HoBi2O4Br (P4/mmm) by r²SCAN => volume 17.3 Å³/atom; vs experiment: volume = 17.10 Å³/atom (diffraction)
orthorhombic Dy2TiO5, 600 K by r²SCAN => lattice thermal conductivity (a) 3.0 W/(m K), lattice thermal conductivity (b) 5.3 W/(m K), lattice thermal conductivity (c) 3.4 W/(m K)
BaCoN3 (C2/m) by r²SCAN => vibrational free energy (50 K) 73 meV/atom, vibrational free energy (100 K) 70 meV/atom, vibrational free energy (200 K) 55 meV/atom, vibrational free energy (298 K) 32 meV/atom, vibrational free energy (600 K) -73 meV/atom, vibrational free energy (1000 K) -267 meV/atom
CaV2O5 (Pmmn), XPS O 1s signal by r2SCAN+U => binding energy from the valence band top 529.82 eV
Mg2PdO4 (Imma) by r2SCAN+SOC (remark: The undoped crystal's own electrons and holes change the coefficient by 10 μV/K or more up to 10¹⁹ per cm³ at 900 K, and the second set's often at heavier doping and lower temperature too. Those values hang on the gap, and on giving electrons and holes the same relaxation time. r2SCAN usually makes a gap too narrow. HSE06 gives these bands a gap of 2.47 eV) => undoped Seebeck coefficient (600 K) -384 μV/K, undoped Seebeck coefficient (900 K) -256 μV/K
MnScO3 (P21/c) by r2SCAN+U and HSE06 => electronic permittivity 5.01, ionic permittivity 19.7, refractive index 2.24, birefringence 0.190, reflectance below the gap 0.146, electronic polarisability 7.20 Å³ per formula unit
Ba2ScVO6 (Fm-3m) by r²SCAN => rms displacement along one axis at 298 K (Ba) 0.077 Å, rms displacement along one axis at 298 K (Sc) 0.092 Å, rms displacement along one axis at 298 K (V) 0.086 Å, rms displacement along one axis at 298 K (O) 0.082 Å
Ca2Rh5B4 (Fmmm) by r²SCAN => mean on site force constant (Ca) 75 N/m, mean on site force constant (Rh) 239 N/m, mean on site force constant (B) 156 N/m
Sr2CoUO6 (P21/c), at 600 K by r2SCAN+U => lattice thermal conductivity 1.9 W/(m K), isotopically pure lattice thermal conductivity 1.9 W/(m K), lattice thermal conductivity in 100 nm grains 1.7 W/(m K), lattice thermal diffusivity 0.67 mm²/s, isochoric heat capacity 2.85 MJ/(m³ K), heat capacity weighted anharmonic linewidth percent of frequency 7.3
Mn2PdO6 (C2/m), 600 K by r2SCAN+U+rVV10 => lattice thermal conductivity within one 100 nm grain (a) 16 W/(m K), lattice thermal conductivity within one 100 nm grain (b) 46 W/(m K), lattice thermal conductivity within one 100 nm grain (c) 13 W/(m K)
Zn3V2O8 (Cmce) by r²SCAN => vibrational free energy (50 K) 69 meV/atom, vibrational free energy (100 K) 67 meV/atom, vibrational free energy (200 K) 58 meV/atom, vibrational free energy (298 K) 42 meV/atom, vibrational free energy (600 K) -45 meV/atom, vibrational free energy (1000 K) -214 meV/atom
ullmannite-type PdSbS by r²SCAN => volume 20.3 Å³/atom